First-principles data

## Pt3B (space group Pnma)
r2SCAN meta-GGA results
density: 18.63 g/cm^3
mean nearest-neighbor separation: 2.147 Å
lattice parameter along the a axis: 5.511 Å
lattice parameter b: 7.797 Å
c: 4.945 Å
average Pt-site bond length (2 nearest neighbors): 2.191 Å

## CsCl-type RuSi
r2SCAN meta-GGA results
density: 8.645 g/cm^3
mean nearest-neighbor separation: 2.526 Å
lattice parameter along the a axis: 2.916 Å
shortest interatomic distance involving Ru: 2.526 Å
observed: density 8.5 g/cm³ (β, B2), a = 2.913 Å (powder)